Computed values

With r2SCAN, we obtain for TaBe3 in R-3m a ΔE_f of -0.26 eV per atom. With HSE06, we obtain for Li2CdSiSe2S2 in Pmn21 a calculated band gap E_g of 3.39 eV. With DD-r²SCANH with spin-orbit coupling, we obtain for Li3Ga3(BO3)4 in I-43d an E_g^dir − E_g (DD-r2SCANH) of 0.00 eV. Calculations on HfTi2N3Br3 in Pmmn with PBE yield a mass density of 4.63 g/cm³, an E_hull (compound itself excluded from the hull) of 22 meV/atom and a cohesive energy (E_coh) of 5.56 eV per atom. Calculations on PCl5 in R3m with r²SCAN+D4 yield an atomic volume of 29.2 Å³/atom. Calculations on PrSiB3 in P4/mbm with PBE yield a modulus of rigidity (G) of 91 GPa and an E of 225 GPa. With HSE06, we obtain for Rb6Ag2OS in Fm-3m a calculated band gap E_g of 1.52 eV. Calculations on ordered Rb0.5K0.5C in Pnma with HSE06 yield a calculated band gap E_g of 5.03 eV. With r2SCAN, we obtain for LiCa2AlGe2 in Pmc21 a mass density of 3.38 g/cm³, an E_hull (compound itself excluded from the hull) of -67 meV/atom, a cohesive energy (E_coh) of 3.51 eV per atom and a N(E_F) of 0.05 per eV per atom. Calculations on SmZn5 in P6/mmm (compare: unasked) with LDA (remark: 4f levels left out) yield a DFT-LDA atomic volume of 15.89 Å³/atom and an E_f (LDA) of -0.331 eV per atom. Measurements on SmZn5 (P6/mmm) find a volume of 17.68 Å³/atom (diffraction). Calculations on PaIrSn in F-43m with r2SCAN yield a mass density of 12.55 g/cm³, an E_hull (compound itself excluded from the hull) of 0 meV/atom and a cohesive energy (E_coh) of 6.35 eV per atom. Calculations on LaPt2SnSi in P4/nmm with r2SCAN yield a ΔE_f of -1.09 eV per atom. With PBE, we obtain for Gd2HfO4Te in P4/mmm a mass density of 8.74 g/cm³, an E_hull (compound itself excluded from the hull) of 105 meV/atom and a cohesive energy (E_coh) of 6.60 eV per atom. With r²SCAN+rVV10, we obtain for Hg3GaBr4 in P-1 a mass density of 6.91 g/cm³, an E_hull (compound itself excluded from the hull) of 7 meV/atom and a cohesive energy (E_coh) of 1.99 eV per atom. Calculations on K2TiS3 in Amm2 with r2SCAN yield an atomic volume of 27.0 Å³/atom. Calculations on LiMgVO4 in Cmcm with r²SCAN+rVV10 yield an atomic volume of 10.6 Å³/atom. Experimentally, it has a volume of 10.80 Å³/atom (293 K, diffraction). Calculations on CoMnSi2N4 in P2221 with r2SCAN yield a net magnetic moment μ of 0.00 μ_B/atom. Calculations on VReO4 in I41md with r²SCAN+U yield an atomic volume of 10.7 Å³/atom. Calculations on KCu4As2 in R-3m with r2SCAN yield a mass density of 5.91 g/cm³, an E_hull (compound itself excluded from the hull) of -19 meV/atom, a cohesive energy (E_coh) of 3.39 eV per atom and a N(E_F) of 0.27 per eV per atom. Calculations on Cu9O8 in P-1 (species: O2, start: crystal) with r2SCAN (remark: the crystal is unstable) yield an energy liberated on incorporation of O2 of 4.66 eV per molecule. With r²SCAN+rVV10, we obtain for ThOsCl in P-3m1 an atomic volume of 26.3 Å³/atom. Calculations on Ti3Nb2WAl2 in R3m with r2SCAN yield a ΔE_f of -0.23 eV per atom. With r²SCAN+U, we obtain for Li3CoF6 in C2/m a ΔE_f of -2.77 eV per atom. Calculations on FeOsSi2 in Fm-3m with r2SCAN yield a net magnetic moment μ of 0.00 μ_B/atom.